[MACE-MPA-0 (machine-learned potential)] mercury zinc oxide HgZnO₂ [No. 65], ε_[100] = +3.6%, uniaxial: E_strain = 4.100 meV/atom, uniaxial tensile stress (negative in compression) = 2.310 GPa
[DFT-PBE] Li-Au-In-Pb compound Li₄AuInPb₂ [No. 166]: formation energy from the elements = -0.33 eV atom⁻¹
[DFT-PBEsol] cubic O₃RuSr [No. 221] (remark: doubtful): highest spin moment of any atom = 0.925 μB [measured: O3RuSr (Pnma): ordered moment 1.4 μB (for Ru, neutron powder diffraction)]
[EAM (force field)] Co-Al compound CoAl₇ [No. 10], (001) plane strained biaxially by +3%: E_strain = 13.23 meV/atom, mean in-plane stress σ∥ (positive = tensile) = 3.976 GPa